First-principles data

Task: estimate the r²SCAN result for rhombohedral Sc$_3$O$_3$(AsO$_4$) in R3m, no. 160.
Answer: volume 13.6 Å³/atom

Q: What does r²SCAN give for tetragonal K$_3$NpF$_8$ in I4/mmm, no. 139?
A: The volume is 16.9 Å³/atom.

Q: What does r²SCAN+U give for triclinic Pr$_8$Mn$_7$O$_{24}$ in P$\bar{1}$, no. 2?
A: The volume is 11.9 Å³/atom.

Task: estimate the HSE06 result for orthorhombic RaBaGe in Pnma, no. 62.
Answer: volume 41.4 Å³/atom

Task: estimate the r²SCAN+rVV10 result for vacancy-ordered double perovskite Rb$_2$HfBr$_6$ in Fm$\bar{3}$m, no. 225.
Answer: volume 32.8 Å³/atom

Task: estimate the r²SCAN result for trigonal MgAlPTe in P3m1, no. 156.
Answer: volume 26.0 Å³/atom

Q: What does r²SCANh give for Ruddlesden-Popper strontium orthotitanate in I4/mmm, no. 139?
A: The volume is 13.5 Å³/atom.
Experiment gives it a volume of 13.58 Å³/atom (diffraction).

Task: estimate the r²SCAN result for orthorhombic Pd$_2$Sb in Pnma, no. 62.
Answer: volume 17.6 Å³/atom

Task: estimate the r²SCAN result for orthorhombic lithium iron(II) chloride (Li$_2$FeCl$_4$) in Cmmm, no. 65.
Answer: volume 19.3 Å³/atom

Q: What does HSE06 give for orthorhombic Cs$_2$AgP in Cmcm, no. 63?
A: The volume is 35.7 Å³/atom.

Q: What does r²SCAN+rVV10 give for tetragonal Mg$_2$BeAs$_2$ in I$\bar{4}$2d, no. 122?
A: The volume is 20.4 Å³/atom.

Task: estimate the HSE06 result for LuPbLiF6 in P-6, no. 174.
Answer: volume 13.0 Å³/atom

Task: estimate the r²SCAN result for hexagonal CaAu$_3$Al$_2$ in P6/mmm, no. 191.
Answer: volume 19.5 Å³/atom

Task: estimate the r²SCAN+rVV10 result for orthorhombic Li$_2$Tl$_2$SnTe$_4$ in Fmm2, no. 42.
Answer: volume 30.1 Å³/atom

Q: What does r²SCAN give for tetragonal FeCoPt$_2$ in P4/mmm, no. 123?
A: The volume is 13.7 Å³/atom.

Task: estimate the r²SCAN+U result for monoclinic Sr$_2$FeSbO$_6$ in C2/m, no. 12.
Answer: volume 12.5 Å³/atom